When hexagonal lanthanum bromide is calculated with r2SCAN+D4, the volume per atom is 31.3 Å³/atom. In the lab, LaBr3 (P63/m) shows a volume of 30.98 Å³/atom (diffraction). When TiZrO in P3m1, No. 156 is calculated with PBEsol, the volume per atom is 13.8 Å³/atom. When Co7Ni in Immm, No. 71 is calculated with r2SCAN, the volume per atom is 10.8 Å³/atom. When KLi2AgI4 in Aem2 is calculated with HISS, the volume per atom is 38.9 Å³/atom. We ran PET-OMat-S (machine-learned potential) on Nb2SnC in Cmcm and found that its volume per atom is 16.1 Å³/atom. When Al5GaTe6 in Cm, No. 8 is calculated with HSE06+D3(BJ), the volume per atom is 29.4 Å³/atom. When vanadium monosulfide (VS) in Pnma, No. 62 is calculated with PET-OMat-S (machine-learned potential), the volume per atom is 13.6 Å³/atom. When VS (Pnma) is measured, the volume is 14.11 Å³/atom (diffraction). When Y2Pd4Sn in R-3m, No. 166 is calculated with r2SCAN, the volume per atom is 20.1 Å³/atom. When Ir2CoAl in P3m1, No. 156 is calculated with MACE-MPA-0 (machine-learned potential), the volume per atom is 13.5 Å³/atom. When Sc2BiSe in C2/m, No. 12 is calculated with HSE06, the volume per atom is 23.3 Å³/atom. When Hf2TiN in Immm, No. 71 is calculated with r2SCAN+D3(BJ)-ATM, the volume per atom is 16.1 Å³/atom. We ran PBEsol on CuNbO3 in P-1, No. 2 and found that its volume per atom is 12.3 Å³/atom. As measured, CuNbO3 (C2/m) has a volume of 13.54 Å³/atom (diffraction). When SrCa2V2O8 in C2/m, No. 12 is calculated with PET-OMat-S (machine-learned potential), the volume per atom is 14.0 Å³/atom. When YSc3Al2N6 in Cm, No. 8 is calculated with HSE06, the volume per atom is 10.9 Å³/atom. When HfGe2SiO8 in Immm, No. 71 is calculated with PBEsol, the volume per atom is 9.8 Å³/atom. We ran MACE-MPA-0 (machine-learned potential) on HfTi2N3 in C2/m, No. 12 and found that its volume per atom is 10.4 Å³/atom. When In2VO5 in Cmcm is calculated with r2SCAN, the volume per atom is 13.1 Å³/atom. In experiments on In2VO5 (Pnma), the volume is 11.62 Å³/atom (diffraction). We ran r2SCAN on RbAlBiH in P3m1, No. 156 and found that its volume per atom is 28.1 Å³/atom. We ran PBEsol on TaNi5 in P2/m, No. 10 and found that its volume per atom is 11.4 Å³/atom. When CrNi3S4 in P-43m, No. 215 is calculated with r2SCAN, the volume per atom is 17.3 Å³/atom. We ran PBEsol on Zr2Al3 in Fdd2 and found that its volume per atom is 18.3 Å³/atom. When HfCuGa in P-62m, No. 189 is calculated with r2SCAN, the volume per atom is 15.8 Å³/atom. We ran vdW-DF3-opt2 on Sc2Zn3Si in Fmmm, No. 69 and found that its volume per atom is 16.5 Å³/atom. When K2CdGeSe3S in Cm, No. 8 is calculated with PET-OMat-S (machine-learned potential), the volume per atom is 28.4 Å³/atom.